## AlBF₄ (space group No. 121), on the lattice of GaBF4
DD-RSH-CAM results
calculated direct band gap: 7.057 eV

## digallium pentatelluride (space group No. 87)
LDA results
calculated direct band gap: 0.635 eV
expt.: Ga2Te5 (I4/m): smallest direct gap 1.36 eV (film, optical absorption corrected for scattering)

## Cd₅SeTe₄ (space group No. 160), -3% biaxial strain in the (0001) plane, other dimensions held
r2SCAN results
calculated direct band gap: 0.863 eV
expt.: unstrained Cd5SeTe4 (alloy, F-43m): band gap 1.43 eV (photoluminescence)

## Cs₂NaRhCl₆ (space group No. 225)
HSE06 results
calculated direct band gap: 3.063 eV

## NaBaSb (space group P4/nmm)
HSE06 results
calculated direct band gap: 1.157 eV

## InSnS3 (space group P-31m)
LDA results
calculated direct band gap: 0.899 eV

## K₂CdSnS₄ (space group No. 5), +1.6% uniaxial strain along [010], other dimensions held
HSE06 results
calculated direct band gap: 2.959 eV

## hydrogen (space group No. 205), at 4 GPa
HSE06+D3 results
calculated direct band gap: 11.30 eV
expt.: H2 (solid, P63/mmc): optical gap 10.9 eV (electronic excitation threshold at zero pressure)

## cadmium hafnate (space group No. 148)
HSE06 results
calculated direct band gap: 4.722 eV

## AlBP₂ (space group No. 31), +2.4% uniaxial strain along [001]
HSE06 results
calculated direct band gap: 1.475 eV

## chalcopyrite beryllium silicon nitride, +1% biaxial strain in the (110) plane
HSE06 results
calculated direct band gap: 4.893 eV

## GeSb₂S₂Te₂ (space group No. 160)
M06-SX results
calculated direct band gap: 0.221 eV

## Al2SSe2 (space group Imm2)
DD-RSH-CAM results
calculated direct band gap: 3.786 eV

## AgHS (space group Aem2), +1.5% biaxial strain in the (100) plane
LC-ωPBE results
calculated direct band gap: 8.743 eV

## ScCd3AlO6 (space group R3m), at 8 GPa
GW (G0W0@PBEsol) results
calculated direct band gap: 1.879 eV

## InGa2AlP4 (space group R3m)
HSE06 results
calculated direct band gap: 2.152 eV

## PoCl (space group No. 12), +1.5% biaxial strain in the (001) plane
r²SCAN+rVV10 results
calculated direct band gap: 0.602 eV

## VNO2F6 (space group Cmmm), at 3 GPa
optPBE-vdW results
calculated direct band gap: 2.983 eV

## Ge2Sn4Se5Te (space group P3m1), -1.5% biaxial strain in the (11-20) plane, other dimensions held
r2SCAN results
calculated direct band gap: 0.319 eV

## SrBi₂Ga₂O₇ (space group No. 155)
DD-r²SCANH results
calculated direct band gap: 5.813 eV

## InGaSb₂ (space group No. 115), +3.6% shear strain between [110] and [001]
PBE0 results
calculated direct band gap: 0.759 eV
expt.: unstrained Ga0.5In0.5Sb (alloy, F-43m): band gap 0.34 eV

## GaAlPSb (space group P3m1)
HSE06 results
calculated direct band gap: 0.877 eV
mh* (harmonic average over directions): 0.189 m0

## β-KrF2 (space group P42/mnm), at 2 GPa
rVV10 results
calculated direct band gap: 2.360 eV

## Si3GeSn2 (space group P3m1)
r²SCAN-L results
remark: doubtful: the gap is so narrow that the bands may be crossed or inverted
calculated direct band gap: 0.048 eV

## HgMgSe₂ (space group No. 26)
r²SCAN0 results
calculated direct band gap: 2.456 eV

## K₂TlVSe₄ (space group No. 121), +1% uniaxial strain along [001]
DD-PBE0 results
calculated direct band gap: 2.451 eV

## Cd₃ZnSTe₃ (space group No. 160), -3% biaxial strain in the (11-20) plane
HSE06 results
calculated direct band gap: 1.145 eV
strain energy Es: 13.88 meV per atom
mean biaxial stress (tension positive): -2.379 GPa

## CdZn5S4Se2 (space group P3m1), +2.25% shear strain between [0001] and [11-20]
HSE06 results
calculated direct band gap: 2.452 eV
strain energy Es: 0.837 meV per atom
τ: 0.544 GPa

## GaAl5PAs5 (space group P3m1), +2.4% biaxial strain in the (0001) plane, other dimensions held
GW (G0W0@r²SCAN) results
calculated direct band gap: 2.015 eV

## Bi₃AsSe₆ (space group No. 160), -1% biaxial strain in the (0001) plane
HSE06+D3(BJ) results
calculated direct band gap: 0.618 eV

## BaSr₂Zn₃O₆ (space group No. 5), at 1.5 GPa
optB88-vdW results
calculated direct band gap: 2.357 eV

## K₂MgSiS₄ (space group No. 121)
r2SCAN results
calculated direct band gap: 4.256 eV